In experiments on Ba5Ta4O15 (P-3m1), the volume is 14.23 Å³/atom (diffraction). With MACE-MPA-0 (machine-learned potential), we obtain for Ba5Ta4O15 (P-3m1) a volume of 15.0 Å³/atom.